Simulation summary

Q: What does GW (G₀W₀@PBE) give for ZrTiO4 (P-4m2) (at 10 GPa)?
A: The calculated Eg^dir is 3.990 eV.
Experimentally, ZrTiO4 (alloy, Pbcn) at ambient pressure has a band gap of 3.65 eV (diffuse reflectance at room temperature).

Q: What does PET-OMAD-S+D3(BJ) (machine-learned potential) give for hexagonal RbLiS (P6_3/mmc)?
A: The compression modulus is 30 GPa.